Calculated properties

MgCdHg2Se4 (Pmm2) / r2SCAN / V/N 28.6 A^3/atom
Cr3FeCo4 (Fmm2, no. 42) / MEAM (force field) / V/N 11.4 A^3/atom
C3H6NSb (C2/c), at 2 GPa / rVV10 / V/N 10.5 A^3/atom [experiment: C3H6NSb (C2/c) at ambient pressure: volume = 12.48 Å³/atom (173 K, diffraction)]
VGaF3 (Pm-3m), +2% biaxial strain in the (001) plane / r2SCAN / V/N 14.4 A^3/atom